C7H7N3O3 (Pmn21): calculated and measured properties

Volume. Measurements give 10.04 Å³/atom (100 K, diffraction). Calculations give 9.5 Å³/atom with r2SCAN+rVV10.